Simulation summary

compound	space group	case	method	result	lab value
1T'-MoTe₂	-	isolated sheet, 2 monolayers	PBE+D3(BJ)	work function 4.4 eV	MoTe2 (1T' (monoclinic), P21/m): work function = 4.5 eV (film, UPS)
AlGaIn₂Sb₄	Pmm2, #25	-	DFT-PBEsol	elastic Debye temperature 219.8 K	-
FeNi₃	I4/mmm, #139	(1 0 0) facet, 7.1 Å thin film	DFT-PBE	density of states within about 0.2 eV of the Fermi level 1.139 states/eV per atom; spin polarisation near the Fermi level -71.54 %; largest spin moment on one atom 3.039 μB	-
B₃P₂Sb	P3m1, #156	(112̄0) facet, 8.5 Å thin film	HSE06@PBE	computed smallest direct gap 1.091 eV	-
AlGa₂N₃	Imm2, #44	neutral interstitial O (Oᵢ), pure-element reservoirs, 30-atom supercell	DFT-PBEsol	defect formation energy 1.2 eV	-
InAlP₆O₁₈	P1, #1	-	DFT-PBE	density 3.023 g/cm³; mean distance to the nearest neighbour 1.559 Å; lattice constant a 6.540 Å; lattice constant b 7.435 Å; lattice constant c 8.397 Å; mean distance from In to its 6 nearest neighbours 2.156 Å	-
ordered Sb₂Se₁.₅Te₁.₅	C2/m, #12	(0 1 0) facet, 6.2 Å thin film	DFT (LDA)	work function 5.0 eV	-
trigonal BaSi₂	-	(112̄0) facet, 8.2 Å thin film	DFT (r2SCAN)	density of states within about 0.2 eV of the Fermi level 0.359 states/eV per atom	-
TiTa₃C₄	Cmmm, #65	neutral vacancy on the Ti sublattice (V(Ti)), pure-element reservoirs, 32-atom supercell	DFT (r2SCAN)	defect formation energy 5.1 eV	-
ordered Sn₀.₂Si₀.₈C	P3m1, #156	Sn-site Bi (Bi(Sn)), substitution level 1/4	MACE-MPA-0 (machine-learned potential)	substitution energy 2.1 eV	-
SnO₂	P3₁21, #152	(0001) facet, 10.4 Å thin film	DFT-PBEsol	surface energy 0.6 J/m2	-
MoWSe₂Te₂	P3m1, #156	Te-site Sb (Sb(Te)) (site 2 of 4), doped with 8.33% antimony	rev-vdW-DF2	lattice constant a 3.414 Å; lattice constant c 27.05 Å; mean distance from the doped site to its 3 nearest neighbours 2.785 Å; change in volume per atom -0.670 %	-